First-principles data

* trigonal K<sub>4</sub>Zr<sub>5</sub>O<sub>12</sub> [P-3m1]: r2SCAN V/N 15 Å^3/atom; vs measured: volume = 14.58 Å³/atom (diffraction)
* lithium aluminum selenide [Pna21, No. 33]: r2SCAN+rVV10 mass per unit volume 3.47 g/cm³, decomposition energy ΔE<sub>d</sub> (compound minus competing phases) -91 meV atom⁻¹, E<sub>coh</sub> 3.94 eV/atom
* D022-TiGa<sub>3</sub>(112) surface [I4/mmm], slab: large: RPBE DFT-RPBE adsorption energy E<sub>ads</sub> of H -0.04 eV, DFT-RPBE adsorption energy E<sub>ads</sub> of S -1.48 eV, RPBE adsorption energy of H relative to that of S 1.44 eV
* Zn3N2 [Ia-3]: HSE06 calculated E<sub>gap</sub> 0.9 eV; vs measured: Zn3N2 (anti-bixbyite, Ia-3): optical gap = 1.49 eV (direct; sputtered polycrystalline film with about 5 at.% oxygen, Tauc plot)
* tetragonal BeCN<sub>2</sub> [I-4m2], Ca interstitial (Ca<sub>i</sub>): r2SCAN, against HSE06's band edges donor ionisation energy (E<sub>C</sub> − E<sub>D</sub>) 2.89 eV, acceptor ionization energy 3.11 eV, depth of the defect's deepest level from the nearer band edge 2.12 eV
* orthorhombic In<sub>2</sub>AlP<sub>3</sub> [Imm2]: HSE06 V/N 24 Å^3/atom
* tetragonal Hf<sub>5</sub>FeSb<sub>2</sub>(100) surface [I4/mcm]: r2SCAN specific surface energy 1.3 J m-2
* ZnGaPS [R3m]: r2SCAN magnetic moment 0.0 μB/atom
* rhombohedral Fe<sub>2</sub>Co<sub>2</sub>Ge(11-20) surface [R-3m]: r2SCAN specific surface energy 2.0 J m-2
* monoclinic Ti<sub>7</sub>NbS<sub>24</sub> [Cm]: r2SCAN+rVV10 (remark: the magnetic order is undecided) max. atomic moment 0.26 μB, μ<sub>0M</sub> 0.01 T, magnetic energy difference ΔE = E<sub>other</sub> − E<sub>FM</sub> (lowest-energy other order) -5 meV per magnetic atom
* orthorhombic CsCdAuS<sub>2</sub> [Cmme]: HSE06 calculated E<sub>gap</sub> 3.1 eV; vs measured: CsCdAuS2 (phase not stated): band gap = 3.0 eV
* beta-CdP2 [P43212]: revTPSS magnetic moment 0.0 μB/atom
* monoclinic FeGe(100) surface: RPBE DFT-RPBE adsorption energy E<sub>ads</sub> of H -0.52 eV, DFT-RPBE adsorption energy E<sub>ads</sub> of N 0.59 eV, RPBE adsorption energy of H relative to that of N -1.103 eV
* cubic Mg<sub>3</sub>NF<sub>3</sub> [Pm-3m]: r2SCAN+rVV10 E<sub>f</sub> -2.9 eV/atom
* SrCdO2 [Pnma]: r2SCAN bulk elastic modulus 106 GPa
* Ba4ZrO6 [I4/mmm]: HSE06 calculated direct band gap 3.85 eV